Compound & Symmetry & System & Method & Remark & V/N [A^3/atom] & observed \\
\hline
orthorhombic Mg$_2$BaO$_3$ & Immm & - & rigid-ion Morse (force field) & - & 13.3 & - \\
trigonal Mg$_5$CaAs$_4$ & P$\bar{3}$m1 & -4.5% biaxial strain in the (10-10) plane & r²SCAN-L & - & 20.7 & - \\
RhPdZnAl & P4mm & +1.5% uniaxial strain along [110] & rVV10 & - & 14.4 & - \\
tetragonal Ga$_2$TiMg & P4/mmm & -0.8% uniaxial strain along [001] & DFT-LDA & - & 15.5 & - \\
BaSrCaWO6 & I-4 & - & r²SCAN & - & 14.4 & - \\
Nb3In & Pm-3n & - & HISS & - & 18.4 & volume 18.64 Å³/atom (diffraction) \\
monoclinic AlBiO$_3$ & Cm & - & HSE & - & 12.0 & - \\
rhombohedral zirconium diselenide (ZrSe$_2$) & R$\bar{3}$m & at 3 GPa & r²SCAN+rVV10 & - & 24.5 & - \\
Pt3CuAl2 & P3m1 & - & EAM (force field) & doubtful: it relaxed to a cell whose proportions differ from the given one's by over 8% & 14.6 & - \\
orthorhombic potassium cyanide & Pmmn & - & TM & - & 21.8 & - \\
tetragonal silver indium telluride (AgInTe$_2$) & I$\bar{4}$2d & - & r²SCANh & - & 33.9 & volume 33.02 Å³/atom (diffraction) \\
tetragonal Al$_5$CuNbTi & P4/mmm & - & BEEF-vdW & - & 15.8 & - \\
tetragonal Ag$_8$TiZrSc$_2$ & I4/mmm & - & PET-OMat-S (machine-learned potential) & - & 18.6 & - \\
K2AuBr2Cl2 & Cmmm & - & optB88-vdW & - & 30.7 & - \\
orthorhombic BiFr$_4$AsP$_4$ & Fmm2 & - & r²SCAN & - & 41.8 & - \\
monoclinic In$_4$Au$_4$Sc$_2$YLa & C2/m & - & GGA-PBEsol & - & 21.8 & - \\
hexagonal lanthanum fluorosulfide (LaSF) & P6$_3$/mmc & - & r²SCAN-L & - & 19.4 & LaSF (P4/nmm): volume 18.96 Å³/atom (diffraction) \\
orthorhombic ZnNiPdCa$_2$ & Imm2 & at 5 GPa & vdW-DF-cx & - & 18.4 & - \\
orthorhombic Ge$_2$ZrTiO$_8$ & Imm2 & - & HSE & - & 10.4 & - \\
trigonal Ta$_2$Li$_2$SeS$_3$ & P3m1 & +0.75% uniaxial strain along [1-100] & r²SCAN & - & 16.3 & - \\
monoclinic Au$_2$Cu & C2/m & - & SevenNet-l3i5 (machine-learned potential) & - & 16.2 & - \\
Pt2Rh3Au4 & Fmm2 & - & BEEF-vdW & - & 16.6 & - \\
BaSbO3 & R-3 & -2.25% biaxial strain in the (11-20) plane & GGA-PBEsol & - & 14.7 & - \\
orthorhombic In$_3$PAsSb & C222 & - & GGA-PBEsol & - & 29.2 & - \\
tetragonal AgPtW & P4/nmm & -1.2% biaxial strain in the (001) plane & HSE & - & 15.8 & - \\
orthorhombic CoIrGeSi & Pmn2$_1$ & - & r²SCAN & - & 13.5 & - \\
rhombohedral Al$_2$In$_3$P$_2$Sb$_3$ & R3m & -1.5% biaxial strain in the (0001) plane & SevenNet-0 (machine-learned potential) & - & 29.4 & - \\
zincblende magnesium selenide & - & +1.2% biaxial strain in the (001) plane & PET-OMAD-S (machine-learned potential) & - & 26.3 & - \\
orthorhombic Sn$_4$Si$_5$Ge & Imm2 & - & optB88-vdW & - & 26.8 & - \\
hexagonal SnGaTi$_4$ & P$\bar{6}$m2 & -4.5% biaxial strain in the (11-20) plane & HSE & - & 15.9 & - \\
monoclinic Hg$_2$MgSe$_2$Te & Cm & - & PET-OMat-S (machine-learned potential) & - & 31.5 & - \\
hexagonal AsSBr & P6$_3$mc & - & vdW-DF-C09 & - & 23.9 & - \\